Simulation summary

| Crystal | Space group | System | Theory | Remark | Result | experiment |
|---|---|---|---|---|---|---|
| Ga2AlNAs2 | Cm | - | HSE06 | doubtful: it includes the strain energy of another functional's geometry | formation energy -0.42 eV/atom | - |
| Nb-Ru-Al compound Nb3Ru4Al | Cmmm | - | AM05 | - | mean density of states in a window of roughly ±0.2 eV centred on E_F 0.812 states/eV per atom | - |
| radium strontium selenide RaSrSe2 | R-3m | - | PBEsol | - | formation energy -1.98 eV/atom | - |
| Sc4GeSe2O | P2/m | - | r2SCAN | - | V/N 18.2 Å3/atom | - |
| vanadium molybdenum oxide V2MoO8 | Cmm2 | - | vdW-DF-cx | - | theoretical minimum direct band gap 1.394 eV | - |
| niobium molybdenum carbide NbMo2C2 | R-3m | - | r2SCAN+SOC | - | mean density of states in a window of roughly ±0.2 eV centred on E_F 0.496 states/eV per atom | - |
| calcium platinum nickel germanide Ca2PtNiGe2 | P-4m2 | - | r2SCAN | - | mean density of states in a window of roughly ±0.2 eV centred on E_F 0.670 states/eV per atom; Drude ħω_p (rms average over x, y and z) 4.111 eV; unscreened plasma energy in the basal plane 4.661 eV; intraband plasma frequency ω_p (E ∥ c) 2.693 eV; (ρλ)_avg over directions 13.15 10⁻¹⁶ Ω m²; ρ_0λ within the basal plane 10.12 10⁻¹⁶ Ω m² | - |
| ScAsO4 | P2/c | - | SevenNet-l3i5+D3(BJ) (machine-learned potential) | - | G_Hill 81.15 GPa; Young's modulus E in the Hill approximation 212.2 GPa; Poisson's ratio (Hill) 0.307; longitudinal sound velocity v_l (polycrystalline) 7.739 km/s; isotropic aggregate V_S 4.083 km/s; Debye temperature derived from elastic moduli 621.5 K | - |
| GaAlS2Se | Cm | +1% biaxial strain in the (100) plane, other dimensions held | HSE06 | - | theoretical bandgap energy 2.90 eV | - |
| GeSnS4 | I-4 | - | PBEsol | without LO-TO splitting | highest Γ-point phonon frequency 385 cm⁻¹ | - |
| Ti-Pt-Zn-In compound TiPtZnIn | F-43m | using the TiNiZnIn cell parameters | PBEsol | doubtful: the average over energy may be far from the value at the Fermi level itself, and can even change the other way | mean density of states in a window of roughly ±0.2 eV centred on E_F 0.558 states/eV per atom | - |
| Y-Zn-Ga compound YZnGa | P63mc | at p = 4 GPa | PBEsol | - | V/N 18.5 Å3/atom | - |
| Rh-Ir-Al compound Rh4IrAl5 | P4/mmm | - | PBEsol | without LO-TO splitting | highest Γ-point phonon frequency 419 cm⁻¹ | - |
| copper tin silicide Cu5SnSi | P4/mmm | - | r2SCAN+SOC | - | V/N 13.9 Å3/atom | - |
| Mg-Hf-Zr compound Mg3Hf4Zr2 | P-1 | - | r2SCAN | - | mean density of states in a window of roughly ±0.2 eV centred on E_F 0.503 states/eV per atom | - |
| barium calcium sulfide BaCa3S4 | P4/mmm | - | PBEsol | - | V/N 25.1 Å3/atom | - |
| indium aluminum phosphide InAl5P6 | R3 | using the InGa5P6 cell parameters | PBEsol | - | wavenumber of the lowest-lying optical phonon at the Brillouin zone centre (negative if imaginary) 78.71 cm⁻¹ | - |
| Ca2Mg2Au4AlGa | C222 | - | r2SCAN | - | formation energy -0.66 eV/atom | - |
| calcium aluminum gallium oxide Ca4AlGa3O10 | Fmm2 | - | PBEsol | - | V/N 12.0 Å3/atom | - |
| Ag2Bi2SeTe3 | C2/m | - | MACE-MPA-0 (machine-learned potential) | - | G_Hill 13.63 GPa; Young's modulus E in the Hill approximation 36.10 GPa; Poisson's ratio (Hill) 0.325; longitudinal sound velocity v_l (polycrystalline) 2.599 km/s; isotropic aggregate V_S 1.324 km/s; Debye temperature derived from elastic moduli 143.4 K | - |
| Rh-Sn compound RhSn2 | Fm-3m | - | vdW-DF2 | - | mean density of states in a window of roughly ±0.2 eV centred on E_F 0.511 states/eV per atom; average Fermi velocity 7.036 10⁵ m/s; G_Hill 20.01 GPa; Young's modulus E in the Hill approximation 54.56 GPa; second-order elastic constant C11 100.3 GPa; second-order elastic constant C12 49.81 GPa | - |
| MoSiGe | P3212 | at p = 9 GPa | r2SCAN | doubtful: the gap is so narrow that the bands may be crossed or inverted | theoretical minimum direct band gap 0.593 eV | - |
| Al-Ir-Zn compound AlIrZn2 | I-4m2 | - | PET-OMat-S (machine-learned potential) | - | bulk elastic modulus 149 GPa | - |
| chalcopyrite AgAlSe2 | I-42d | at 1 GPa | PBEsol | - | V/N 23.7 Å3/atom | AgAlSe2 (I-42d) at ambient pressure: volume 23.83 Å³/atom (diffraction) |